First-principles data

Al₂NBr (P-6m2, no. 187), fixed Ga₂NBr cell | r2SCAN+rVV10 | calculated VBM–CBM gap 0.00 eV
Pb₂SnZrO₆ (Fm-3m, no. 225) | mBJ | calculated VBM–CBM gap 3.70 eV
WMoS2Se2 (P-6m2), -0.5% uniaxial strain along [1-100] | r2SCAN+D3(BJ) | calculated VBM–CBM gap 0.61 eV; vs observed: WMoS2Se2 (alloy, P63/mmc): optical gap 1.74 eV (nanostructure, UV-Vis absorbance)
Al2PSb (R3m), -1% biaxial strain in the (0001) plane | HSE06@PBE | calculated VBM–CBM gap 0.99 eV
Ga₇AlP₃As₅ (Cm, no. 8), uniaxially strained by +3% along [001], zero transverse strain | HSE06@PBE | calculated VBM–CBM gap 1.21 eV
Ba2HgO3 (C2/c) | DFT-r2SCAN | calculated VBM–CBM gap 1.72 eV
MnSnSe₃ (R3, no. 146), +1% strain applied along the [0001] axis | WC | calculated VBM–CBM gap 0.00 eV
KLiNb₂O₆ (R32, no. 155) | HSE06@PBE | calculated VBM–CBM gap 3.80 eV
MoSSe (P-3m1) | DFT-HSE06 | calculated VBM–CBM gap 1.08 eV; vs observed: MoSSe (P3m1): band gap 1.96 eV (film, 1 layer, 13 K, scanning tunnelling spectroscopy)
CdTiO₃ (R3c, no. 161) | PBE0 | calculated VBM–CBM gap 4.86 eV; vs observed: CdTiO3 (phase not stated): band gap 2.8 eV
elpasolite Na₂LiAlH₆, +2% strain applied along the [110] axis | DFT-r2SCAN | calculated VBM–CBM gap 3.27 eV
ordered CdSe₀.₂Te₀.₈ (Imm2, no. 44) | HSE06@PBE | calculated VBM–CBM gap 1.19 eV; vs observed: CdSe0.2Te0.8 (alloy, F-43m): band gap 1.43 eV (photoluminescence)
MoReS2Se2 (P3m1) | r2SCAN+D3(BJ) | calculated VBM–CBM gap 0.00 eV
Sn2S3Se (P3m1), -1% biaxial strain in the (0001) plane | PBE0@PBE | calculated VBM–CBM gap 2.12 eV
HfZr2SnSe8 (Cm), on the lattice of HfZr2SnS8 | PBE+D3(BJ) | calculated VBM–CBM gap 0.00 eV
NaAuO₂ (P-1, no. 2), fixed NaMnO₂ cell | DFT-PBE (remark: doubtful) | calculated VBM–CBM gap 1.05 eV
InGa₂AlSe₄ (P3m1, no. 156), (0001) biaxial strain, ε = -1% | PBE+D3(BJ) | calculated VBM–CBM gap 0.93 eV
HfSnSe4 (P3m1), at 1.5 GPa | DFT-r2SCAN | calculated VBM–CBM gap 0.57 eV
half-Heusler LiMgP (F-43m), +0.5% uniaxial strain along [110] | DFT-r2SCAN | calculated VBM–CBM gap 1.89 eV; vs observed: unstrained LiMgP (cubic MgAgAs type (C1b, half-Heusler), F-43m): band gap 2.3 eV (powder, 300 K, UV-Vis diffuse reflectance)
Pb₂Ge₂SSe₇ (Cm, no. 8), fixed Sn₂Ge₂SSe₇ cell | rev-vdW-DF2 | calculated VBM–CBM gap 0.00 eV
chalcopyrite AgGaSe₂ (I-42d, no. 122) | GLLB-SC | calculated VBM–CBM gap 1.11 eV; vs observed: band gap 1.8 eV (chalcopyrite, 298 K)
SrSe (Fm-3m, no. 225), [001]–[110] shear strain: +3.6% | HSE06@PBE | calculated VBM–CBM gap 2.93 eV; vs observed: unstrained SrSe (NaCl type, Fm-3m): optical gap 3.73 eV (300 K, absorption edge)
In2SeS (P-3m1) | HSE06+D3(BJ)-ATM | calculated VBM–CBM gap 1.34 eV
Sr₂TiNbS₆ (P4/mmm, no. 123) | DFT-r2SCAN | calculated VBM–CBM gap 0.00 eV
ordered Ge₀.₁₂₅Si₀.₈₇₅ (P-43m, no. 215) | GW (G₀W₀@PBE) | calculated VBM–CBM gap 0.87 eV
α-MoO₃ | DFT (LDA) | calculated VBM–CBM gap 1.68 eV; vs observed: band gap 3.2 eV (orthorhombic alpha-MoO3)
Li₂Be₂CSe (P4mm, no. 99) | PBE+D3(BJ) | calculated VBM–CBM gap 1.17 eV
Hf2GeSiO8 (I-4) | GLLB-SC | calculated VBM–CBM gap 7.52 eV
AlB₃N₄ (P-4m2, no. 115), (110) biaxial strain, ε = -3% | PBE0@PBE | calculated VBM–CBM gap 5.18 eV
CsCdClI₂ (Pmmm, no. 47), (010) biaxial strain, ε = +1% | DFT (LDA) | calculated VBM–CBM gap 1.43 eV
4H-SiC (P63mc) | DFT-r2SCAN | calculated VBM–CBM gap 2.60 eV; vs observed: band gap 3.26 eV (4H polytype)
LaLuO₃ (P3m1, no. 156), +3% biaxial strain in (0001), no Poisson relaxation | HSE03 | calculated VBM–CBM gap 5.08 eV; vs observed: LaLuO3 (Pnma): optical gap 5.6 eV (at an unstated temperature, on a single crystal)